* CrSi2-type tantalum digermanide, compare: mixture: LDA DFT-LDA atomic volume 15.46 Å3/atom, E_f (LDA) -0.319 eV atom⁻¹; vs experiment: volume 15.79 Å³/atom (diffraction)
* Nb2LiO5 in Cmcm, no. 63, compare: mixture: LDA DFT-LDA atomic volume 12.07 Å3/atom, E_f (LDA) -2.842 eV atom⁻¹